Calculated properties

- tetragonal BiGaO2S (P4mm): DFT-PBEsol electron band mass 0.29 mₑ
- tetragonal LaSb2O4Cl (P4/mmm): SevenNet-l3i5 (machine-learned potential) (remark: without LO-TO splitting) ω_max(Γ) 505 1/cm
- tetragonal Li3PO4 (I-42m): PET-OMat-S (machine-learned potential) (remark: without LO-TO splitting) ω_max(Γ) 964 1/cm; vs lab value: Li3PO4 (Pnma): highest zone-centre phonon = 1153 cm⁻¹ (powder, infrared absorption)
- rhombohedral Rh2CuAl4 (R-3m): DFT-PBEsol theoretical E_gap 0.00 eV
- trigonal Ta2MoSiC4 (P3m1): DFT-PBEsol theoretical E_gap 0.00 eV
- monoclinic TiHf2S5Se (Cm): TM (remark: doubtful: it includes the strain energy of another functional's geometry) enthalpy of formation -1.53 eV per atom
- orthorhombic Cs2PdS2 (Immm): DFT-HSE06 theoretical minimum vertical band gap 2.631 eV
- double perovskite Ca2LaNbO6, uniaxial strain ε = +1% along [001]: M05-2X theoretical minimum vertical band gap 8.396 eV